Computed values

tetragonal silver gallium sulfide by WC -> calculated widest gap near the Fermi level 0.957 eV, calculated gap between filled and empty levels 0.957 eV; vs experiment: band gap 2.7 eV
(100) Hf2CoSn surface (space group No. 11), t_film = 16.3 Å by r2SCAN+rVV10 (remark: doubtful: it includes the strain energy of another functional's geometry) -> surface energy 1.63 J/m2
NbVMoSi (space group No. 40) by HSE06 hybrid DFT -> bulk modulus 226 GPa
V3Cr (space group Immm) by r2SCAN meta-GGA -> density of states within about 0.2 eV of the Fermi level 1.175 states/eV per atom, mean Fermi velocity 3.375 10⁵ m/s
PtSnTe (space group No. 29), Pt_Te^0 defect, 24-atom host supercell, chemical potentials taken from the elemental phases by r2SCAN+SOC (remark: doubtful: it includes the strain energy of another functional's geometry) -> formation energy 1.89 eV
zircon-type scandium vanadate, Ta_Sc defect, 1 out of 6 by HSE06 hybrid DFT -> calculated widest gap near the Fermi level 1.893 eV, calculated gap between filled and empty levels 1.667 eV, net spin moment of the cell 2 μB, largest spin moment on one atom 0.747 μB; vs experiment: undoped ScVO4 (I41/amd): optical gap 3.49 eV (77 K, lowest band of the luminescence excitation spectrum)
Ca2Pt2In (space group No. 15) by r2SCAN meta-GGA -> volume 22.6 Å³/atom
Ag3VSe4 (space group No. 215), Ag_i^0 defect, 32-atom simulation cell by r2SCAN+D3(BJ) -> net spin moment of the cell 1 μB, largest spin moment on one atom 0.489 μB